Simulation summary

According to PBE0, TiO$_2$ in No. 152 (under uniaxial strain of +1% in the [11$\bar{2}$0] direction) has a theoretical minimum direct band gap of 5.917 eV. Experiment gives unstrained TiO2 (anatase, I41/amd) a smallest direct gap of 3.5 eV.
According to r²SCAN, CdZn$_3$SeTe$_3$ in No. 25 (remark: doubtful: it includes the strain energy of another functional's geometry) has an E$_f$ of -0.61 eV per atom.
At the GGA-PBEsol level, ScCu2InO4 in P-3m1 (remark: doubtful) shows a direction-averaged hole mass m$_h$ (harmonic mean) of 2.025 m_e.
According to rVV10, VSnTe$_4$ in No. 10 (with the lattice vectors of VPtTe$_4$) has a DOS within ~0.2 eV of E$_F$ of 0.865 states/eV per atom, a near-E$_F$ spin polarization of 36.79 % and a maximum local spin moment of 1.170 μ_B.
At the GGA-PBEsol level, Fe$_2$PtNi$_5$ in No. 25 (under uniaxial strain of +2% in the [001] direction) shows a V/N of 11.3 Å³ per atom.
At the r²SCAN level, WMoS$_2$Se$_2$ in No. 187 (remark: doubtful: it includes the strain energy of another functional's geometry) shows an E$_f$ of -0.82 eV per atom.
At the GFN1-xTB (tight binding) level, GaAl7P8 in Pm (+1% uniaxial strain along [010]) shows a strain energy of 0.680 meV per atom and a uniaxial stress (+ tensile, − compressive) of 0.976 GPa.
According to PET-MAD-S 1.6 (machine-learned potential), TiMoSe$_4$ in No. 74 (remark: without LO-TO splitting) has a maximum zone-center phonon frequency (no LO-TO splitting) of 307 cm⁻¹.
At the GGA-PBE level, Fe2CoPt in Pmm2 (+1.6% biaxial strain in the (001) plane) shows a longest Co bond length in the first coordination shell of 2.916 angstrom.
According to r²SCAN+rVV10, GeBiSbTe4 in R3m has a theoretical minimum direct band gap of 0.288 eV. Measurements on GeBiSbTe4 (trigonal, R-3m) find a band gap of 0.2 eV.
At the HSE level, CoNi$_5$O$_6$ in No. 164 shows a net spin moment of 0.08 μB/atom.
At the HSE06@PBE level, CuPt-type InAlP$_2$ shows a theoretical minimum direct band gap of 2.385 eV. In experiments on Al0.5In0.5P (alloy, F-43m), the smallest direct gap is 2.69 eV (film, 5 K).
At the GGA-PBEsol level, GaAlNP in No. 156 ([11$\bar{2}$0] axis strained by +2.4%, remaining dimensions unchanged) shows a strain energy of 4.365 meV per atom and a uniaxial stress (+ tensile, − compressive) of 3.667 GPa.
According to GGA-PBEsol, Ba$_8$P$_4$OH$_2$ in No. 139 has a V/N of 28.5 Å³ per atom.
At the r²SCAN+rVV10 level, WPBr in No. 187 (with the lattice vectors of WPCl) shows a DOS within ~0.2 eV of E$_F$ of 0.706 states/eV per atom.
At the PET-MAD-S 1.6+D3(BJ) (machine-learned potential) level, Al$_4$Te$_2$SeS in No. 143 shows a bulk modulus of 24 GPa.